When tetragonal Co2HfSi2 (I4/mmm, No. 139) (+0.8% uniaxial strain along [001]) is calculated with r²SCAN, the N(E) within ~0.2 eV of E_F is 0.408 states/eV per atom.
When orthorhombic TiNbCu2 (Pmm2, No. 25) (at 8 GPa) is calculated with GGA-PBEsol, the N(E) within ~0.2 eV of E_F is 0.691 states/eV per atom and the mean carrier speed at the Fermi energy is 3.942 10⁵ m/s.
We ran LDA on SiGe5N8 (Pm) (+1% biaxial strain in the (001) plane) and found that its mean in-plane stress σ_∥ (positive = tensile) is 3.696 GPa.
When HfSnS2Se2 (Pm) (at 1 GPa) is calculated with r2SCAN+rVV10, the calculated band gap is 0.00 eV.
We ran r²SCAN on monoclinic WRe3STe7 (Pm, No. 6) (remark: doubtful: it includes the strain energy of another functional's geometry) and found that its enthalpy of formation is -0.07 eV per atom.
We ran SevenNet-0 (machine-learned potential) on SnTi3O8 (P-4) and found that its enthalpy of formation is -2.64 eV per atom.
When rhombohedral CdFeOS (R3m, No. 160) (-1.5% uniaxial strain along [0001]) is calculated with optB88-vdW, the mean carrier speed at the Fermi energy is 1.740 10⁵ m/s, the degree of spin polarisation around E_F is -59.00 % and the highest spin moment of any atom is 3.347 μ_B.
When rhombohedral MoCu5 (R-3c, No. 167) (+3% biaxial strain in the (0001) plane) is calculated with GGA-PBEsol, the mean atomic volume is 12.5 Å³/atom.
When a 2D slab of ordered MoS0.5Se1.5 (+1.6% biaxial strain in its plane) is calculated with optB86b-vdW (remark: doubtful), the EA is 4.58 eV.
When orthorhombic Ba3Ni4P4 (Immm, No. 71) is calculated with GGA-PBE, the enthalpy of formation is -0.65 eV per atom.
We ran rSCAN on PbSiGe2 (P-4m2) (+1% uniaxial strain along [110]) (remark: doubtful) and found that its N(E) within ~0.2 eV of E_F is 0.052 states/eV per atom.
When FeCo (Pm-3m) is measured, the volume is 11.66 Å³/atom (diffraction). We ran SevenNet-l3i5 (machine-learned potential) on rhombohedral FeCo (R-3m, No. 166) and found that its mean atomic volume is 11.0 Å³/atom.
We ran MACE-MPA-0 (machine-learned potential) on RuAs2 (Pnnm) (on the lattice of RuP2) (remark: without LO-TO splitting) and found that its ω_max(Γ) is 377 cm⁻¹.
We ran SevenNet-l3i5 (machine-learned potential) on monoclinic TiYTa2O8 (C2, No. 5) and found that its G_H is 46.78 GPa, its aggregate Young's modulus Y (VRH) is 124.1 GPa, its Poisson's ratio from the Hill-averaged bulk and shear moduli is 0.326, its longitudinal sound velocity v_l (polycrystalline) is 4.992 km s⁻¹, its polycrystalline transverse sound velocity is 2.536 km s⁻¹ and its Debye characteristic temperature from elastic data is 370.4 K.
Experimentally, unstrained GaSb (zinc blende, F-43m) has a highest zone-centre phonon of 225.6 cm⁻¹ (Raman scattering). When wurtzite GaSb (P6_3mc, No. 186) (-0.5% uniaxial strain along [11-20]) is calculated with SevenNet-0 (machine-learned potential) (remark: without LO-TO splitting), the ω_max(Γ) is 183 cm⁻¹.
We ran GGA-PBE on CaOsS3 (I4/mcm) and found that its mean atomic volume is 19.2 Å³/atom.